Calculated properties

formula; space group; case; theory; remark; result; lab value
Pb₂SnNb₃O₉; No. 65; -; DFT (PBEsol); -; volume 13.1 Å³/atom; -
Sr2CoVO6; Fm-3m; -; hybrid DFT (HSE06); -; energy of formation -2.45 eV/atom; -
Ti₂Fe₂In; No. 127; -; DFT (r2SCAN); doubtful; "density 6.860 g/cm³; mean distance to the nearest neighbour 2.505 Å; lattice constant a 7.037 Å; lattice constant c 3.151 Å; mean distance from the Fe site to its 11 nearest neighbours 2.718 Å"; -
MnFe₂Pt₂Pd₅; No. 99; using the MnFe₂Pt₂Ni₅ cell parameters; optB88-vdW; -; net moment 0.73 μB/atom; -
L10 FePt; P4/mmm; at 8 GPa; PBEsol+SOC; -; net moment 1.55 μB/atom; FePt (P4/mmm) at ambient pressure: net moment 1.7 μB/atom
CrIrPd₆; No. 123; -; optB86b-vdW; doubtful; net moment 0.24 μB/atom; -
In4SnS4; Pa-3; -; DFT (PBEsol); without LO-TO splitting; top optical phonon 313 cm-1; -
LiFeBr2I2; C2; -; DFT (r2SCAN); -; largest spin moment on one atom 3.801 μB; -